| Formula | Symmetry | Case | Theory | Remark | Result | experimental value |
|---|---|---|---|---|---|---|
| Ca1 Pb1 Pd2 Zr1 | Cmmm | at a pressure of 3 GPa | PBEsol | - | lattice constant a 10.51 Å; lattice constant b 10.94 Å; lattice constant c 3.476 Å; density 9.164 g/cm³; mean distance to the nearest neighbour 2.775 Å; shortest distance from Pb to its first shell of neighbours 2.982 Å | - |
| Al1 Ba2 Nb1 O6 | P4/mmm | - | PBE | - | lowest optical phonon at the zone centre (negative if imaginary) -91.79 cm⁻¹ | - |
| Mo2 S3 Te1 | Imm2 | uniaxially strained by -1.6% along [100] | PBE+D3(BJ) | doubtful: the gap is so narrow that the bands may be inverted | mean electron effective mass 0.65 electron masses | - |
| C3Sn | P-4m2 | - | PET-MAD-S 1.6 (machine-learned potential) | - | volume 10.2 Å³ per atom | - |
| Cd1 S1 Se1 Zn1 | Pmm2 | uniaxially strained by +1.2% along [010] | HSE06@PBE | - | calculated smallest direct gap 1.905 eV | Cd0.5Zn0.5S0.5Se0.5 (wurtzite, P63mc): band gap 2.43 eV (film, 300 K, optical transmission) |
| cubic Laves phase LuAl2 | Fd-3m | -0.75% biaxial strain in the (001) plane | PET-MAD-S 1.6 (machine-learned potential) | - | energy relative to the unstrained cell 1.448 meV/atom; mean in-plane stress, positive in tension -1.577 GPa | - |
| Hf1 O6 Pb2 Zr1 | P4/mmm | - | PBE | doubtful: it includes the strain energy of another functional's geometry | formation energy -2.52 eV per atom | - |
| CsCl-type VRu | - | +1% (001) biaxial strain | LDA | - | density 9.750 g/cm³; mean distance to the nearest neighbour 2.562 Å; shortest distance from Ru to its first shell of neighbours 2.562 Å; longest distance from Ru to its first shell of neighbours 2.562 Å; strain normal to the (001) plane -1.234 % | - |
| Nb1 O1 S1 | Cmmm | - | CHGNet 0.3.0 (machine-learned potential) | - | volume 15.8 Å³ per atom | - |
| cubic PbHfO3 | Pm-3m | at 4 GPa, started as Pmmm | PBEsol | - | lattice constant a 4.078 Å; density 10.62 g/cm³; mean distance to the nearest neighbour 2.208 Å; shortest distance from Pb to another atom 2.884 Å | - |
| W2GeSiO8 | C2/m | - | PET-MAD-S 1.6 (machine-learned potential) | - | volume 9.7 Å³ per atom | - |
| F2 Se2 Si1 Sn1 | Pmn21 | - | rev-vdW-DF2 | - | mean electron effective mass 3.84 electron masses | - |
| Co1 Ni6 Pd1 | P4/mmm | - | PET-OMat-S (machine-learned potential) | - | formation energy 0.01 eV per atom | - |
| Sc2 Se1 Te2 | - | 2D sheet | PBEsol | - | calculated smallest direct gap 1.051 eV | - |
| Hf1 O4 Zr1 | I41/a | uniaxially strained by +1% along [001] | r2SCAN | - | volume 11.2 Å³ per atom | - |
| Al1 As1 In3 P3 | P3m1 | - | LDA | - | calculated smallest direct gap 0.408 eV | - |